Simulation summary

The (100) facet of LaSi2TaO8 (#119) (d_slab = 10.3 Å) was studied in r2SCAN, where its ionization energy equals 7.17 eV. Within PBEsol+D3, a sheet of SbGaSe2Te (R3m) (1 layer) (remark: doubtful) is found to have an ionization energy of 4.46 eV. Within PBEsol, the (0001) facet of SiSn (#166) (H-capped slab of thickness 13.7 Å) is found to have an ionization energy of 4.54 eV. The (001) facet of rock salt rubidium fluoride (#225) (d_slab = 11.5 Å) was studied in HSE06@PBE, where its ionization energy equals 7.45 eV. A (11-20) film of BaSrO2 (about 8 Å thick ({110} on the underlying cubic axes), with Pb for the outermost Ba) was studied in HSE06@PBE, where its ionization energy equals 5.16 eV. Within HSE06@PBE, the (010) facet of B4N3P (#8) (d_slab = 6.8 Å) is found to have an ionization energy of 6.22 eV. The (100) facet of GeHfO4 (#65) (d_slab = 6.6 Å) was studied in PBE, where its ionization energy equals 7.99 eV. The (100) facet of Bi2Se3 (bismuth selenide) (#62) (d_slab = 17.5 Å) was studied in PBEsol, where its ionization energy equals 5.29 eV. The (10-10) facet of 2H delafossite AuAlO2 (d_slab = 10.2 Å) was studied in PBE, where its ionization energy equals 4.90 eV. A free-standing 2D crystal of NiPtO4 (#10) (number of layers: 1) was studied in r²SCAN+rVV10, where its ionization energy equals 7.74 eV. A sheet of GeSb2Se2Te2 (R3m) (2 layers) was studied in SCAN (remark: doubtful), where its ionization energy equals 5.77 eV. Within PBE, the (100) surface of In2AlAs3 (I-4m2) (8.5 Å film) is found to have an ionization energy of 4.99 eV. The (101) facet of Bi2O2Se (bismuth oxyselenide) (#139) (d_slab = 11.2 Å) was studied in PBE, where its ionization energy equals 4.59 eV. As measured, Bi2O2Se (I4/mmm) has an ionisation energy of 5.1 eV (n-type, valence band level). A sheet of Hf2S3Se (Cm) (1 layer) was studied in rVV10, where its ionization energy equals 6.05 eV. Within PBEsol, the (11-20) facet of Cs2PdC2 (#164) (d_slab = 11.5 Å) is found to have an ionization energy of 2.26 eV. Within revTPSS, the (010) surface of YSc4N5 (Immm) (9.2 Å film) is found to have an ionization energy of 3.34 eV. Within PBEsol, the (11-20) surface of Ga2Al3As4Sb (R3m) (8.2 Å film) is found to have an ionization energy of 5.08 eV. A free-standing 2D crystal of PtSeS was studied in PBE, where its ionization energy equals 5.92 eV. Within PBEsol, the (001) facet of rock salt lead sulfide (d_slab = 5.9 Å) is found to have an ionization energy of 4.40 eV. Measurements on PbS (Fm-3m) find an ionisation energy of 5 eV (photoemission threshold). A sheet of Zr3PtSeS7 was studied in PBEsol, where its ionization energy equals 6.18 eV. Within PBE+U, the (10-10) facet of CoF3 (cobalt trifluoride) (#167) (d_slab = 5.9 Å) (remark: not the ground state) is found to have an ionization energy of 8.56 eV. Within HSE06+D3(BJ), the (11-20) surface of Ga3AlAs4 (P3m1) (8.0 Å film) is found to have an ionization energy of 5.68 eV. A free-standing 2D crystal of Ga8Se5S3 (#8) (2-layer-thick film) was studied in revPBE+D3 (remark: doubtful), where its ionization energy equals 5.42 eV. The (100) facet of K2Zn6O7 (#136) (d_slab = 10.8 Å) was studied in PBEsol+D3, where its ionization energy equals 5.16 eV. A free-standing 2D crystal of CuInTe2 (copper indium telluride) (#115) (5-layer-thick film) was studied in PBE+D3(BJ), where its ionization energy equals 4.26 eV. Within LDA, a free-standing 2D crystal of WMoO6 (#6) (2-layer-thick film) (remark: doubtful) is found to have an ionization energy of 9.07 eV. Within HSE06@PBE, the (110) facet of zinc blende ZnSe (d_slab = 8.0 Å) is found to have an ionization energy of 6.37 eV. In the lab, it shows an ionisation energy of 6.82 eV ((110) face). The (110) surface of MgZnTe2 (Pmc21) (7.8 Å film) was studied in PBE, where its ionization energy equals 5.54 eV. A (10-10) film of AlAs (about 14 Å thick, with N for the outermost As) was studied in HSE06@PBE, where its ionization energy equals 5.14 eV. Within PBE+D3(BJ), the (100) facet of argutite (germanium dioxide) (d_slab = 17.7 Å) is found to have an ionization energy of 8.26 eV. The (100) surface of alpha-Bi2O3 (P21/c) (10.8 Å film) was studied in PBE+D3, where its ionization energy equals 4.47 eV. Within r2SCAN, the (100) facet of CSi2 (#44) (d_slab = 9.7 Å) is found to have an ionization energy of 5.56 eV.